Formula & Symmetry & System & Theory & Remark & Result & lab value \\
\hline
hexagonal AlSc$_{2}$Tc$_{3}$ & P6$_{3}$/mmc & - & r2SCAN & - & net magnetic moment μ 0.00 μB per atom & - \\
tetragonal AuBr$_{4}$NbO$_{2}$ & P4$_{2}$/mmc & - & r²SCAN+rVV10 & - & formation energy from the elements -0.92 eV atom⁻¹ & - \\
orthorhombic KO$_{6}$Te$_{2}$Y & Pnma & - & HSE06 & - & calculated minimum vertical gap between the valence and conduction bands 4.24 eV & - \\
monoclinic Ag$_{2}$Te$_{4}$ThTl$_{2}$ & C2/m & - & r²SCAN+rVV10 & - & net magnetic moment μ 0.00 μB per atom & - \\
2H delafossite copper indium oxide & - & - & PET-MAD, Reuss's bound at 300 K (on a structure that the potential relaxed and DFT didn't) & - & MLFF Reuss bound on the bulk modulus at room temperature 122 GPa & - \\
monoclinic CsInTe$_{2}$ & C2/c & - & HSE06 & - & calculated electronic band gap 2.31 eV & CsInTe2 (I4/mcm): band gap = 2.16 eV \\
monoclinic ordered CsI$_{2.5}$Br$_{0.5}$ & P2$_{1}$/m & - & r²SCAN+rVV10 & - & volume 44.5 A^3/atom & - \\
hexagonal Sb$_{2}$Ti$_{3}$WZr$_{3}$ & P$\bar{6}$2m & - & r2SCAN & the magnetic order is undecided & maximum local magnetic moment 0.46 μ_B; μ$_{0M}$ 0.00 T; abs(P(E$_{F}$)) 0.0 %; E(lowest non-FM order) − E(FM) -4 meV per magnetic atom & - \\
rock-salt CaO & Fm-3m & start: r²SCAN & G0W0@r²SCAN & - & minimum direct G0W0 band gap (r2SCAN starting point) 6.89 eV; minimum direct gap minus fundamental gap from G0W0 on top of r2SCAN 0.44 eV & smallest direct gap = 7.08 eV (assigned to Γ though others put the least direct gap at X, at an unstated temperature) \\
tetragonal Cs$_{2}$K$_{2}$O$_{4}$Ti & I$\bar{4}$2m & - & r²SCAN+rVV10 & - & formation energy from the elements -2.22 eV atom⁻¹ & - \\
trigonal HHf$_{2}$N & P3m1 & - & PBEsol & - & product λ⟨ω²⟩ of EPC constant and mean square phonon frequency 468 meV²; ω$_{ln}$ 25.3 meV & - \\
SrCa2Mg6N6 & P-31m & - & r²SCAN with spin-orbit coupling & - & r2SCAN spin splitting at the valence band maximum 0.000 meV; r2SCAN-calculated Rashba SOC parameter α of the VB edge 0.00 eV Å; CBM spin splitting (r2SCAN) 0.000 meV; Rashba coupling strength α$_{R}$ at the bottom of the conduction band in r2SCAN 0.00 eV Å; valley splitting at the valence band maximum (r2SCAN) 0.000 meV & - \\
tetragonal CaCu$_{2}$Ge$_{2}$Mg & P4/nmm & - & PBEsol & - & net magnetic moment μ 0.00 μB per atom & - \\
tetragonal H$_{2}$ILiSr & P4/nmm & - & r2SCAN & - & net magnetic moment μ 0.00 μB per atom & - \\
cubic Ba$_{2}$GeO$_{6}$Ti & Fm$\bar{3}$m & - & r²SCAN with independent particles and G0W0's gap & - & IPA optical dielectric constant 4.64; Abbe no. 26.4; polarization anisotropy of the absorption onset 0.00 eV; absorption coefficient at 230 nm 34.38 per μm & - \\
cubic GaNb$_{6}$Pb & Pm$\bar{3}$ & - & r2SCAN & - & formation energy from the elements -0.08 eV atom⁻¹ & - \\